Calculated properties

Calculations on wurtzite SiGe in #186 with DFT (LDA) yield a volume of 20.8 Å³ per atom.

Calculations on SiO2 in #139 (pressure: 6 GPa) with BKS (force field) yield a volume of 16.9 Å³ per atom. Measurements on SiO2 (P3221) at ambient pressure find a volume of 12.56 Å³/atom (diffraction).